When MnAu (Pm-3m) is calculated with AM05, the volume is 15.4 A^3/atom.

We ran CHGNet 0.3.0 (machine-learned potential) on NbAs (I41md) (+1.2% biaxial strain in the (001) plane) and found that its volume is 17.9 A^3/atom. In the lab, unstrained NbAs (I41md) shows a volume of 17.39 Å³/atom (diffraction).

We ran MACE-MPA-0+D3(BJ) (machine-learned potential) on MgSnZn2O4 (P-42m) (at 8 GPa) and found that its volume is 12.8 A^3/atom.

We ran DFT-r2SCAN on CuAu-ordered Ga2PAs (-3% biaxial strain in the (001) plane) and found that its volume is 20.9 A^3/atom.

When CoNi4Si10 (I4/mmm) (-3% uniaxial strain along [100]) is calculated with SevenNet-l3i5 (machine-learned potential), the volume is 13.2 A^3/atom.

When Cu3S2Se (P-6m2) is calculated with DFT (LDA), the volume is 16.9 A^3/atom.

When ZrTi2Nb2N5 (R3m) (-2.4% uniaxial strain along [0001]) is calculated with DFT-r2SCAN, the volume is 10.4 A^3/atom.

When LaScO3 (P3m1) is calculated with DFT-PBEsol, the volume is 13.6 A^3/atom. Measurements on LaScO3 (Pnma) find a volume of 13.31 Å³/atom (diffraction).

When KS3I (R3m) is calculated with DFT-PBEsol, the volume is 28.9 A^3/atom.

We ran DFT-PBE on In4SbAs3 (P-43m) and found that its volume is 31.7 A^3/atom.

When SiGe7 (P3m1) (-4.5% uniaxial strain along [0001]) is calculated with Tersoff (force field), the volume is 21.6 A^3/atom.

When TiWN2 (R-3m) is calculated with DFT-r2SCAN, the volume is 9.8 A^3/atom.